Calculated properties

At the r2SCAN+SOC level, the V$_\text{Sn}^{×}$ defect in tetragonal BiPd$_9$Sn$_2$ (#123) (pure-element reservoirs, 24-atom supercell) shows a formation energy of 3.09 eV.

At the TM level, the Pt$_\text{Ge}^{×}$ defect in trigonal Ge$_2$PtZr$_6$ (#157) (27 atoms/cell) shows a density of states within about 0.4 eV of the Fermi level of 0.991 states/eV per atom.

At the SevenNet-0 (machine-learned potential) level, MgPtNiAl (F-43m) shows a formation energy of -0.72 eV/atom.

According to vdW-DF-C09, the rhombohedral CN$_3$Ti$_3$V(11$\bar{2}$0) surface (#160) (7.4 Å thick film) has a work function of 3.23 eV.

At the HSE06 level, the Sr$_\text{Cd}$ defect in stannite CdCu$_2$GeSe$_4$ (#121) (1 out of 4) shows a calculated widest gap near the Fermi level of 0.945 eV and a calculated gap between filled and empty levels of 0.945 eV. Measurements on undoped CdCu2GeSe4 (I-42m) find a band gap of 1.29 eV (300 K).

According to r2SCAN+D3(BJ), monoclinic STeW (#6) has a mean spacing of the layers of 6.773 Å.

According to r2SCAN+D3(BJ)-ATM, the monoclinic Nb$_4$Ti(110) surface (#12) (13.0 Å thick film) has a density of states within about 0.2 eV of the Fermi level of 1.381 states/eV per atom.

At the PBEsol+DMFT level, orthorhombic Cd$_5$MnRh$_6$ (#65) shows a largest lasting moment of a d shell in the paramagnet of 3.989 μB and a largest instantaneous moment of a d shell of 4.093 μB.

At the r2SCAN level, the (100) surface of CaRuAsF (P4/nmm) (6.0 Å film) shows a work function of 3.85 eV.

At the LDA level, monoclinic C$_2$GeSi$_2$ (#8) shows a formation energy of 0.13 eV/atom.

At the r2SCAN+SOC level, V substituting for Ta (next to 2 Mo, 2 Ta and 4 W) in Ta3W3Mo2 (Amm2) (1 in 12) (remark: doubtful: it includes the strain energy of another functional's geometry) shows a substitution energy of 0.14 eV.

At the HSE06 level, the tetragonal GeNbNi(001) surface (#139) (19.3 Å thick film) shows a density of states within about 0.2 eV of the Fermi level of 0.385 states/eV per atom.